ordered CuGa0.5Al0.5O2 in P-3m1, No. 164 by r²SCAN → effective mass of electrons 0.57 mₑ
BiAsSe2Te, sheet by TPSS → effective mass of electrons 0.09 mₑ
La4PO4Cl in C2/m, No. 12 by GGA-PBE → effective mass of electrons 0.73 mₑ
Al3SbPAs in P3m1, No. 156 by GGA-PBE (remark: doubtful) → effective mass of electrons 0.14 mₑ
Ca2Rb3Cl7 in I4/mmm, No. 139, (110) plane strained biaxially by +2% by LDA → effective mass of electrons 0.43 mₑ
InGa2BN4 in Pm by GGA-PBE → effective mass of electrons 0.19 mₑ
NbLaBa2O6 in C2/m, No. 12, (100) plane strained biaxially by -3% by GGA-PBEsol (remark: doubtful) → effective mass of electrons 0.77 mₑ
Zn2GeSiN4 in Pc by GGA-PBE → effective mass of electrons 0.25 mₑ
InNaO2 in R-3m, No. 166, (0001) plane strained biaxially by +2.4% by GLLB-SC → effective mass of electrons 0.36 mₑ
Al3InGaN5 in R3m by LDA → effective mass of electrons 0.36 mₑ
Mg3SnZr2O9 in Cmmm, at 12 GPa by vdW-DF-C09 → effective mass of electrons 0.35 mₑ
AlInO3 in Cm, No. 8, uniaxially strained by -2.25% along [001] by PW91 → effective mass of electrons 0.25 mₑ
VNa3O4 in I-42m, No. 121 by r2SCAN+SOC → effective mass of electrons 2.40 mₑ
PtCs2C2 in P-3m1, No. 164 by GGA-PBEsol → effective mass of electrons 0.34 mₑ
tetragonal TiSrO3 in I4/mcm, No. 140, (001)-plane biaxial strain: -3.6%, cell clamped out of plane by mBJ → effective mass of electrons 0.86 mₑ [measured: unstrained TiSrO3 (I4/mcm): electron mass = 1.5 m_e (single crystal, quantum oscillations)]
ordered PbSn2S0.5Se2.5 in Cm, No. 8 by SCAN (remark: doubtful: the gap is so narrow that the bands may be inverted) → effective mass of electrons 0.18 mₑ